First-principles data

Task: estimate the r2SCAN result for a (110) film of ScAu2In (about 7 Å thick, with Li for the outermost Au).
Answer: theoretical band-gap energy 0.00 eV

Q: What does PBEsol give for monoclinic Cs2HfS3 in #11?
A: The theoretical band-gap energy is 1.45 eV.

Q: What does r2SCAN give for hexagonal ordered Si0.5Sn0.5 in #186?
A: The theoretical band-gap energy is 0.45 eV.

Task: estimate the HSE06+D3(BJ) result for the (11-20) surface of rhombohedral Al4C3 in R-3m (5.0 Å film).
Answer: theoretical band-gap energy 0.89 eV
Experimentally, bulk Al4C3 (R-3m) has a band gap of 2.3 eV (single crystal, optical absorption).